First-principles data

When CN₂S₂Cl₂ in P2/c, no. 13 is calculated with r2SCAN+D4, the ρ_calc is 2.15 g/cm3 and the energy relative to competing phases is 225 meV per atom.
When NaCrCl₃ in Pnma, no. 62 is calculated with r2SCAN+rVV10, the ferromagnetic stabilization energy relative to the lowest competing magnetic order is 5 meV per magnetic atom.
When PbFeF₇ in P2₁, no. 4 is calculated with r2SCAN+U, the ρ_calc is 5.61 g/cm3 and the energy relative to competing phases is 25 meV per atom.
When half-Heusler MnNiSb in F-43m is calculated with PBE, the net spin moment is 1.33 μB per atom. As measured, MnNiSb (F-43m) has a saturation moment per atom of 1.34 μB (polycrystal, 5 K, SQUID magnetometry).
When Zr₅S₉F₂ in Cm, no. 8 is calculated with HSE06, the calculated smallest direct band-gap energy Eg,dir is 2.02 eV.
We ran r2SCAN on RbBi2F7 in C2/m and found that its r2SCAN-calculated ε_inf is 2.74.
When Sr₂PdTeO₆ in P2₁/c, no. 14 is calculated with r2SCAN, the ρ_calc is 6.28 g/cm3 and the atomization energy per atom is 4.62 eV per atom.
We ran r2SCAN on Ba3MnFe2O9 in P-3m1 (remark: the magnetic order is undecided) and found that its maximum magnetic moment on an individual atom is 3.83 Bohr magnetons, its spontaneous magnetization is 0.38 T, its unsigned degree of spin polarisation at EF is 44 % and its ferromagnetic stabilization energy relative to the lowest competing magnetic order is -33 meV per magnetic atom.
We ran r2SCAN on vacancy-ordered double perovskite K₂PdCl₆ in Fm-3m, no. 225 and found that its formation energy from the elements is -1.40 eV per atom. As measured, it has a formation enthalpy of -1187 kJ/mol (single crystal, 298 K).
We ran PBE on Sb8Te3 in R-3m and found that its formation energy from the elements is -0.06 eV per atom.
When GdGaAl in P-6m2 (compare: mixture) is calculated with PBE against the same mixture, the PBE energy relative to the mixture of competing phases is 21 meV per atom.
We ran r2SCAN on double perovskite La₂MgPtO₆ and found that its calculated smallest direct band-gap energy Eg,dir is 2.60 eV.